DFT-PBE predicts that WTiC [P3m1] has a cell length a of 3.008 Å, a unit-cell parameter c of 4.834 Å, a density of 10.68 g cm⁻³ and a mean nearest-neighbour distance of 2.122 Å.
DFT-r2SCAN gives FeBi<sub>2</sub>ScO<sub>6</sub> [R3] a magnetization M of 0.50 μB/atom.
DFT-PBEsol gives CoNi4Si10 [R-3m] (+1% uniaxial strain along [0001]) a density of states N(E) averaged over approximately E<sub>F</sub> ± 0.4 eV of 0.234 states/eV per atom, a ΔE vs. the undeformed cell of 1.009 meV/atom and a uniaxial stress (+ tensile, − compressive) of 2.425 GPa.
DFT-PBEsol gives Au4In7Sb [Amm2] (-1.5% uniaxial strain along [010]) a ΔE vs. the undeformed cell of 1.114 meV/atom and a uniaxial stress (+ tensile, − compressive) of -1.042 GPa.
DFT-PBE predicts that ordered Cd<sub>0.5</sub>Zn<sub>0.5</sub>S<sub>0.5</sub>Se<sub>0.5</sub> [Cm] ((010) biaxial strain, ε = +3%) has a cell length a of 15.73 Å, a lattice parameter b of 4.002 Å, a unit-cell parameter c of 10.14 Å, a density of 4.675 g cm⁻³, a mean nearest-neighbour distance of 2.474 Å and a shortest Cd–neighbor distance in the first coordination shell of 2.573 Å.
WC predicts that CuPt-ordered In<sub>0.5</sub>Ga<sub>0.5</sub>Sb [R3m] has a V/N of 31.4 Å^3/atom.
RPBE gives Mo<sub>2</sub>CrTi<sub>3</sub>N<sub>6</sub> [P-6] ((0001) biaxial strain, ε = +0.75%) a magnetization M of 0.05 μB/atom.
r2SCAN+D3(BJ) gives ordered W<sub>0.5</sub>Mo<sub>0.5</sub>SSe [Cm] ((100) biaxial strain, ε = +1.5%) (remark: doubtful) a m<sub>e</sub>* of 0.60 m_0.
MS2 predicts that TaNbC [P3m1] (P3m1 order with 17% unlike pairs) has a density of states N(E) averaged over approximately E<sub>F</sub> ± 0.4 eV of 0.332 states/eV per atom.
DFT-PBE gives AlAuPt<sub>10</sub>P<sub>2</sub> [Pmmm] (remark: doubtful) a density of states N(E) averaged over approximately E<sub>F</sub> ± 0.4 eV of 0.464 states/eV per atom.
DFT-PBEsol predicts that Ti2TaMo3 [Cmmm] (+2% biaxial strain in the (001) plane, other dimensions held) has a mean nearest-neighbour distance of 2.686 Å, a shortest Mo–neighbor distance in the first coordination shell of 2.660 Å and a maximum distance from Mo to its first-shell neighbors of 3.240 Å.
DFT-PBE predicts that NbCsF<sub>6</sub> [R-3] (remark: doubtful; without LO-TO splitting) has a highest Γ-point phonon frequency of 641 1/cm.
DFT-PBEsol gives anduoite (RuAs<sub>2</sub>) (ε_[010] = +1.5%, uniaxial) a lowest optical-branch frequency at the BZ center (negative for an imaginary mode) of 128.9 1/cm.
DFT-PBEsol gives h-WO<sub>3</sub> [P6/mmm] a cell length a of 7.407 Å, a unit-cell parameter c of 3.808 Å, a density of 6.382 g cm⁻³, a mean nearest-neighbour distance of 1.906 Å, a shortest W–neighbor distance in the first coordination shell of 1.904 Å and a maximum distance from W to its first-shell neighbors of 1.907 Å. Experimentally, it has a = 7.298, c = 3.899 Å (powder, diffraction). Experimentally, WO3 (P21/c) has a density of 7.16 g/cm³.
DFT-PBEsol gives rock salt MgS [Fm-3m] a V/N of 17.4 Å^3/atom. In the lab, it shows a volume of 17.61 Å³/atom (diffraction).
PBE+D3 predicts that Mg2Ge [Fm-3m] (on the lattice of Mg2Sn) has a bulk modulus B<sub>0</sub> of 21 GPa. Measurements on unstrained Mg2Ge (Fm-3m) find a bulk modulus of 54.6 GPa (Voigt average from measured stiffnesses).
GW (G0W0 from PBE) gives 3R-MoS<sub>2</sub> [R3m] a computed band-gap energy of 1.10 eV.
DFT-PBEsol predicts that orthorhombic SrCaZrMnO6 [Pmmm, no. 47] has a magnetization M of 0.30 μB/atom.
DFT-PBE predicts that ordered Ga<sub>1.5</sub>Al<sub>0.5</sub>O<sub>3</sub> [Cm] ((001) biaxial strain, ε = -1.5%) has a computed E<sub>g</sub>^dir of 2.902 eV. When Ga1.5Al0.5O3 (alloy, monoclinic beta, C2/m) is measured, the band gap is 5.15 eV (film, XPS energy loss onset).
DFT-PBEsol predicts that Ti<sub>2</sub>VGeSi<sub>5</sub> [I4mm] has a density of states N(E) averaged over approximately E<sub>F</sub> ± 0.2 eV of 0.676 states/eV per atom.
DFT-PBE gives HfNbO4 [P-4m2] (-2.4% uniaxial strain along [110]) a mean transverse strain ε<sub>trans</sub> of 0.728 %.
DFT (LDA) predicts that MoSSe [P3m1] has a V/N of 17.8 Å^3/atom.
r2SCAN+rVV10 predicts that VTl<sub>3</sub>Se<sub>4</sub> [I-43m] has a m<sub>e</sub>* of 1.38 m_0.
DFT-r2SCAN predicts that BaCaTi2O6 [Fm-3m] (+1.5% biaxial strain in the (111) plane) has a cell length a of 7.913 Å, a density of 4.951 g cm⁻³, a mean nearest-neighbour distance of 2.138 Å, a shortest O–neighbor distance in the first coordination shell of 1.978 Å, a maximum distance from O to its first-shell neighbors of 1.978 Å and a strain perpendicular to the (111) plane of -0.873 %.